Simulation summary

| compound | symmetry | case | functional | result | expt. |
|---|---|---|---|---|---|
| Sr2CuO3 (distrontium copper trioxide) | Immm, no. 71 | +0.5% biaxial strain in the (001) plane | DFT (PBEsol) | atomic volume 14 Å^3/atom | unstrained Sr2CuO3 (Immm): volume 14.54 Å³/atom (diffraction) |
| α-PbO2-type germanium oxide | - | - | PW91 | calculated VBM–CBM gap 1.5 eV | GeO2 (rutile, P42/mnm): band gap 4.68 eV (10 K, optical absorption) |
| ScYAl2O6 | R32, no. 155 | at 1.5 GPa | DFT (PBEsol) | calculated min. direct gap 4.085 eV | - |
| 1T-HfSe2 | P-3m1 | - | PET-OMat-S+D3(BJ) (machine-learned potential) | atomic volume 24 Å^3/atom | - |